{"compound": "SrCs₃SiS₄I", "space_group": "P2₁/c", "method": "DFT (r2SCAN)", "volume [Å³ per atom]": 35.8}
{"compound": "InYN₂", "space_group": "Pna2₁", "method": "DFT (r2SCAN)", "volume [Å³ per atom]": 16.7}
{"compound": "FeF₄ (iron tetrafluoride)", "space_group": "I4₁/a", "method": "hybrid DFT (HSE06)", "volume [Å³ per atom]": 13.9}
{"compound": "MoNb₄Ti₂Hf", "space_group": "R3m", "method": "DFT (r2SCAN)", "volume [Å³ per atom]": 17.8}
{"compound": "Mg2Zn3O8H8Br4Cl2", "space_group": "P-1", "method": "r²SCAN+rVV10", "volume [Å³ per atom]": 14.1}
{"compound": "PrNaSeS", "space_group": "P4/mmm", "method": "r²SCAN+rVV10", "volume [Å³ per atom]": 25.5}
{"compound": "VP₄ (vanadium tetraphosphide)", "space_group": "C2/c", "method": "DFT (r2SCAN)", "volume [Å³ per atom]": 16.6}
{"compound": "K3Bi2V3O12", "space_group": "C2/c", "method": "DFT (r2SCAN)", "volume [Å³ per atom]": 15.8, "experiment": "volume = 15.81 Å³/atom (diffraction)"}
{"compound": "Co₁₅Mn₂Y₂", "space_group": "R-3m", "method": "DFT (r2SCAN)", "volume [Å³ per atom]": 12.8}
{"compound": "V₂TiO₇", "space_group": "P2₁/c", "method": "r²SCAN+U", "volume [Å³ per atom]": 15.3}
{"compound": "TlSbSe₂", "space_group": "P2₁/m", "method": "r²SCAN+rVV10", "volume [Å³ per atom]": 28.1, "experiment": "TlSbSe2 (Cmmm): volume = 28.21 Å³/atom (diffraction)"}
{"compound": "Cu₆PdMn", "space_group": "Fm-3m", "method": "DFT (r2SCAN)", "volume [Å³ per atom]": 12.4}
{"compound": "AgBa₂O₃", "space_group": "Immm", "method": "DFT (PBEsol)", "volume [Å³ per atom]": 17.6}
{"compound": "Tc4Os4CN", "space_group": "P-6m2", "method": "DFT (PBEsol)", "volume [Å³ per atom]": 12.2}
{"compound": "Nb₁₃ZrN", "space_group": "P4/mmm", "method": "DFT (r2SCAN)", "volume [Å³ per atom]": 17.4}
{"compound": "Zn₂YNaTe₄", "space_group": "P-3m1", "method": "r²SCAN+rVV10", "volume [Å³ per atom]": 29.9}
{"compound": "CoRh₂O₄ (cobalt rhodite)", "space_group": "Pnma", "method": "r²SCAN+U", "volume [Å³ per atom]": 10.8}
{"compound": "YAlF6", "space_group": "R-3", "method": "DFT (r2SCAN)", "volume [Å³ per atom]": 14.6}
{"compound": "hexagonal SnNi₃", "method": "DFT (r2SCAN)", "volume [Å³ per atom]": 12.5, "experiment": "volume = 12.89 Å³/atom (diffraction)"}
{"compound": "Al₃B₄", "space_group": "R-3m", "method": "DFT (LDA)", "volume [Å³ per atom]": 9.4}
{"compound": "Pt₁₆Pd₄As₅Se₁₁", "space_group": "P1", "method": "DFT (r2SCAN)", "volume [Å³ per atom]": 18.6}
{"compound": "ZnAg₂GeTe₄", "space_group": "I-4", "method": "r²SCAN+rVV10", "volume [Å³ per atom]": 30.0}
{"compound": "ordered Hf₀.₅Zr₀.₅Au₂", "space_group": "P4/mmm", "method": "DFT (r2SCAN)", "volume [Å³ per atom]": 18.6}
{"compound": "NbTiBaRbO₆", "space_group": "R3m", "method": "DFT (r2SCAN)", "volume [Å³ per atom]": 13.4}
{"compound": "Be₃As₂ (beryllium arsenide)", "space_group": "I-42d", "method": "r²SCAN+rVV10", "volume [Å³ per atom]": 14.7}
{"compound": "Na₂N", "space_group": "Cmm2", "method": "rev-vdW-DF2", "volume [Å³ per atom]": 27.1}
{"compound": "dmitryivanovite (monocalcium aluminate)", "method": "DFT (r2SCAN)", "volume [Å³ per atom]": 12.5, "experiment": "volume = 12.76 Å³/atom (diffraction)"}
{"compound": "Si₂CN₄", "space_group": "Aea2", "method": "r²SCAN+rVV10", "volume [Å³ per atom]": 13.1}
{"compound": "SnPbAg₆Ge₆Si₂P₁₂", "space_group": "Cm", "method": "DFT (r2SCAN)", "volume [Å³ per atom]": 20.2}
{"compound": "ordered Mg₀.₁₂₅Zn₀.₈₇₅Se", "space_group": "F-43m", "method": "r²SCANh", "volume [Å³ per atom]": 23.2}
{"compound": "GeSi₂As", "space_group": "P-3m1", "method": "r²SCAN+D4", "volume [Å³ per atom]": 22.1}
{"compound": "Sn₂CaSrO₆", "space_group": "Pmc2₁", "method": "hybrid DFT (HSE06)", "volume [Å³ per atom]": 12.8}